First-principles data

crystal & symmetry & case & functional & calculated band gap E_g [eV] & lab value \\
\hline
BaCaZr2O6 & P4/mmm & - & r²SCAN & 3.80 & - \\
YSc2GaN4 & P4/mmm & - & r²SCAN0 & 2.37 & - \\
Ge₂SiC & P4̄m2 & under biaxial strain of +2% in the (001) plane & PBEsol & 0.00 & - \\
HfTiSi₂O₈ & I4̄m2 & with the lattice vectors of HfSnSi₂O₈ & HSE06 & 3.96 & - \\
SnHfSSe3 & P3m1 & - & PBE0 & 1.87 & - \\
RuB2 & Pmmn & - & PBEsol & 0.00 & band gap = 0 eV (a metal, no gap) \\
Ag₄ClI₃ & Cm & under an applied pressure of 0.5 GPa & HSE06@PBE & 2.26 & - \\
3R-MoSSe & - & - & GW (G0W0 from PBE) & 0.96 & MoSSe (P3m1): optical gap = 1.68 eV (film, 1 layer, photoluminescence) \\